DFT results

formula; symmetry; case; lab value; method; remark; result
kesterite copper magnesium tin sulfide; -; -; Cu2MgSnS4 (I-4): band gap = 1.55 eV (film, optical absorption); DFT-HSE06; -; computed band gap 1.54 eV
Li8SiO6; P63cm; -; -; r²SCAN+rVV10; -; "crystallographic density D_x 2.26 g cm⁻³; ΔE vs. competing phases -3 meV per atom; E_coh per atom 4.68 eV/atom"
RuIr2Te6; C2/m; -; -; DFT-r2SCAN; -; "TD-DFT reflectivity R at λ = 58.4 nm 11.61 %; TD-DFT reflectivity R at λ = 30.4 nm 0.37 %; inverse absorption coefficient α⁻¹ at 58.4 nm from time-dependent density functional theory 16.7 nm; inverse absorption coefficient α⁻¹ at 30.4 nm from time-dependent density functional theory 24.7 nm"
TmTaOs₂; P4/mmm; -; -; DFT-r2SCAN; 4f moments left out; total magnetic moment per atom 0.00 μB per atom
CuCd₂AlS₄; I4̄; temperature: 600, bands: hse06, carriers: holes, doping: 19; -; strained cells' levels (r²SCAN, without spin-orbit coupling); -; deformation potential constant for holes 0.6 eV
Cu₂GaBS₄; I4̄; -; -; DFT-HSE06; -; highest principal lattice thermal conductivity at 300 K from the Peierls–Boltzmann equation with the HSE06 hybrid functional 6.15 W/(m K)
Ca₃SbBO₃; P6₃/mmc; -; -; r²SCAN, Reuss's bound at 300 K; -; r2SCAN Reuss-averaged bulk modulus at 300 K 62.0 GPa
defect chalcopyrite HgGa2S4; I-4; -; -; r²SCAN's bands fitted to HSE06's (with spin-orbit coupling); -; HSE06+SOC band gap of the bands used 2.64 eV
PtTl₂(310) slab; I4/mcm; -; -; DFT-r2SCAN; -; surface formation energy 0.44 J m-2
Tl₂Ti₄O₉; C2/m; gap: HSE06, wavelength: 589, thickness: 500; -; an independent-particle absorption spectrum (r²SCAN, shifted to HSE06's gap); -; "computed absorption onset relative to the band gap 0.27 eV; refractive index n (λ = 589 nm) 2.33; optical birefringence at 589 nm 0.109"
Nd₄O₄Se₃; Amm2; -; band gap = 1.87 eV (diffuse reflectance); HSE06+D3; 4f levels left out; computed E_g^dir 2.35 eV
Hf₅NbN₆; C2/m; -; -; DFT-r2SCAN; -; E_f -1.78 eV/atom
Ba₃Y₂Cu₂PtO₁₀; C2/m; -; -; r²SCAN+U; -; "crystallographic density D_x 6.87 g cm⁻³; ΔE vs. competing phases -11 meV per atom"
AuSeO₃(010) slab; P1̄; -; -; r²SCAN+rVV10; -; surface formation energy 0.24 J m-2
BaCu₂O₂; I4₁/amd; -; -; derived from AMSET without the carriers' screening of phonons (r²SCAN's bands fitted to HSE06's, with spin-orbit coupling), and from the phonons' Boltzmann equation (r²SCAN+U); -; maximum p-type thermoelectric figure of merit at 300 K (calculated κ_L) 0.0127
dolomite-type MgSn(BO₃)₂; -; -; -; r²SCAN+rVV10; -; bulk modulus K 159 GPa
Mg₄ZrN₄; P1̄; -; -; DD-r²SCANH with spin-orbit coupling; -; bandgap difference (lowest direct − fundamental, DD-r2SCANH) 0.15 eV
MgAl₂SiN₄; Pmn2₁; -; -; HSE06, on the structure from r²SCAN, of the electrons alone, at long wavelengths; -; "birefringence at the HSE06 level 0.035; HSE06 refractive index 2.019"
wallisite TlPbCuAs₂S₅; -; -; density = 5.71 g/cm³ (wallisite); DFT-HSE06; -; "computed E_g^dir 2.35 eV; crystallographic density D_x 5.20 g cm⁻³; ΔE vs. competing phases 8 meV per atom"
ordered Ga₀.₅Al₀.₅Sb; P4̄m2; -; -; r²SCAN, of the electrons alone, at long wavelengths; -; "Δn 0.003; refractive index 3.517"
CoAl6; Cmcm; -; -; DFT-PBEsol; -; total magnetic moment per atom 0.00 μB per atom
Ca₃Rh₇B₂(101̄1) slab; R3̄m; -; -; DFT-r2SCAN; -; surface formation energy 1.64 J m-2
Pr₄GaGe₃; Pmm2; -; -; r²SCAN+rVV10; "4f moments left out; the magnetic order is undecided"; "maximum local magnetic moment 0.14 μB; saturation magnetisation μ_0M_s 0.00 T; magnitude of the spin polarization at the Fermi level 7 %"
CaZnSn₂As₄(101) slab; I4̄; -; -; r²SCAN+rVV10; -; surface formation energy 0.58 J m-2
Ho2MgTiO6; P21/c; -; -; DFT-r2SCAN; -; bulk modulus K 183 GPa
Al2GeTe; I-42d; -; -; HSE06+D3; -; computed band gap 1.56 eV
ilmenite-type lithium metaarsenate; R3̄; -; -; DFT-r2SCAN; -; E_f -1.72 eV/atom
hexagonal barium aluminate; P6₃; -; -; r²SCANh; -; "electronic contribution to the dielectric constant 2.79; lowest zone-centre optical mode frequency 43 cm-1; frequency of the highest optical mode at the Γ point (LO–TO splitting included) 955 cm-1"
Tl₂SnO₃; Pnma; -; -; G₀W₀@r²SCAN, before the exciton; -; one-shot GW bandgap before subtracting the exciton binding energy 2.32 eV
Li₂BeSiS₄; I4̄; -; -; r²SCAN+rVV10; -; total magnetic moment per atom 0.00 μB per atom
calcium pyroborate; P2₁/c; -; -; DFT-r2SCAN; -; "elastic shear modulus 40 GPa; Young modulus 105 GPa"
γ′-gallium selenide; -; -; GaSe (phase not stated): hole mass = 0.5 m_e (density-of-states, approximate value, p-type, Hall constant); a calculation of effective masses (r²SCAN on HSE06+D3's structure, without spin-orbit coupling); -; "splitting between the spin-up and spin-down conduction band minima 0.00 eV; vertical energy gap from the conduction band edge to the next band up 1.36 eV; minimum splitting between the top two valence bands near the VBM 1.38 eV; m_h* along the lightest direction 0.13 m_0; effective hole mass m_h* along the direction of largest mass 1.29 m_0; splitting between the spin-up and spin-down valence band maxima 0.00 eV"